{"formula": "Ca3Lu2Ni6Y", "sg": "Cmmm", "xc": "HSE12", "calculated band gap [eV]": 0.00}
{"formula": "Al3As2P", "sg": "I-4m2", "case": "(110)-plane biaxial strain: +1.6%", "xc": "mTASK", "calculated band gap [eV]": 2.50}
{"formula": "Al5GeNi4Ta2", "sg": "I4/mmm", "xc": "PBEsol", "calculated band gap [eV]": 0.00}
{"formula": "trirutile magnesium tantalate", "case": "[110] axis strained uniaxially by +0.8%", "observed": "MgTa2O6 (P42/mnm): optical gap = 4.28 eV (at an unstated temperature, from the absorption edge in transmission, on a single crystal)", "xc": "DD-RSH-CAM", "calculated band gap [eV]": 5.51}